Computed values

crystal  symmetry  case  measured  method  remark  result
Sn<sub>3</sub>Te<sub>4</sub>  R-3m  -  -  r2SCAN+rVV10  -  r2SCAN BTE mean free path Λ<sub>50</sub> at 50% thermal conductivity accumulation at 300 K 18.3 nm; Γ<sub>4ph</sub>/Γ<sub>total</sub> of heat-carrying phonons at 300 K (r2SCAN, BTE) 8.7 %
Ca<sub>2</sub>NiTeO<sub>6</sub>  P2<sub>1</sub>/c  -  -  Boltzmann equation in r2SCAN+U  without scattering by spins  ratio of κ<sub>ph</sub> along the most conductive direction to that along the least conductive (300 K, Boltzmann equation, r²SCAN+U) 1.18; κ<sub>lat</sub> along the lowest-conductivity axis (T = 300 K, BTE, r²SCAN+U) 5.31 W m⁻¹ K⁻¹; mean phonon thermal conductivity κ<sub>ph</sub> at 300 K calculated using r2SCAN with a Hubbard U correction 5.68 W m⁻¹ K⁻¹
Rb<sub>3</sub>NaTe<sub>2</sub>  Ibam  -  -  HSE06 hybrid DFT  -  volume per atom 44.8 Å³/atom
byströmite (MgSb<sub>2</sub>O<sub>6</sub>)  -  -  optical gap = 4.05 eV (the middle of three measurements from 3.86 to 4.3 eV, at an unstated temperature)  DD-r2SCANH with spin-orbit coupling  -  calculated band gap E<sub>g</sub> 4.49 eV
HoMn<sub>2</sub>PN  Cmcm  -  -  r2SCAN meta-GGA  -  volume per atom 13.8 Å³/atom
ZnCrO<sub>4</sub>  Cmcm  -  -  HSE06 with spin-orbit coupling  -  calculated band gap E<sub>g</sub> 3.38 eV
Bi<sub>4</sub>TeSe<sub>2</sub>  R-3m  -  -  r2SCAN+D4  -  volume per atom 32.2 Å³/atom
CaBi2Te4  R-3m  -  -  derived from AMSET without the carriers' screening of phonons (r2SCAN's bands fitted to HSE06's, with spin-orbit coupling), and from the phonons' Boltzmann equation (r2SCAN+rVV10)  -  maximum n-type thermoelectric figure of merit at 600 K (κ<sub>L</sub> scaled from 300 K) 0.164
HfZrSb  P4/nmm  (001) face  -  r2SCAN meta-GGA  -  vacuum work function 3.22 eV
olivine-type Mg<sub>2</sub>SnS<sub>4</sub>  -  -  -  r2SCAN meta-GGA  -  max. principal κ<sub>L</sub> (300 K, BTE, r2SCAN) 3.47 W m⁻¹ K⁻¹
AgMn<sub>3</sub>Cl<sub>8</sub>  C2/m  -  -  r2SCAN+rVV10  the magnetic order is undecided  magnetization M 1.17 Bohr magnetons per atom
AsBrCa2  R-3m  -  -  HSE06 hybrid DFT  -  calculated band gap E<sub>g</sub> 2.13 eV
NaTlO<sub>2</sub>  R-3m  -  -  r2SCAN with the gap of HSE06, with independent particles  -  k<sub>film</sub>(365 nm) 0.40; refractive index n of the film at 365 nm 2.44
LiTaTeO<sub>6</sub>  R3  -  -  r2SCAN+rVV10 with independent particles and HSE06's gap, at long wavelengths  -  static birefringence Δn (IPA) 0.014; static refractive index in the independent-particle approximation 2.02
Ba<sub>4</sub>TiSn<sub>3</sub>O<sub>12</sub>  P4/mmm  -  -  G0W0 from r2SCAN, with spin-orbit coupling where it matters, at 300 K  -  valence-band density of states mass from G₀W₀ 1.68 mₑ
Na<sub>4</sub>Mn<sub>5</sub>O<sub>12</sub>  C2  -  -  r2SCAN meta-GGA  -  theoretical density 4.01 g/cc; formation energy ΔE<sub>cp</sub> relative to the most competing phases 13 meV atom⁻¹; E<sub>coh</sub> 4.64 eV per atom